Calculated properties

| Crystal | Symmetry | Functional | ΔH_f [eV/atom] | measured |
|---|---|---|---|---|
| monoclinic Ni3S2Sb2 | C2/m, #12 | r²SCAN | -0.33 | - |
| tetragonal TlInSe2 | I4/mcm | LAK | -0.73 | - |
| monoclinic Ag2Se | P2_1/c, #14 | r²SCAN | -0.12 | Ag2Se (P212121): formation enthalpy -42.8 kJ/mol (at 298 K, by solid-state galvanic cell measurements) |
| triclinic Mg3Te12TlZn8 | P1, #1 | HSEsol | -0.62 | - |
| tetragonal ordered Cs0.5K0.5Si | I4_1/acd, #142 | r²SCAN | -0.12 | - |
| monoclinic Ca4CdO5 | C2/m, #12 | r²SCAN | -2.35 | - |
| Ga2SiTe | P-4m2 | PBEsol | -0.10 | - |
| In7Ga16ReN24 | Pm | HSE06 | -0.26 | - |